Q: What does GGA-PBEsol give for La8AgAuAl2 in No. 139 (shear strain of +3% between the [100] and [001] directions)?
A: The calculated energy gap is 0.00 eV.

Task: estimate the HSEsol result for NiPtF6 in No. 148.
Answer: volume 11.9 Å³ per atom
In experiments on NiPtF6 (R-3), the volume is 12.00 Å³/atom (diffraction).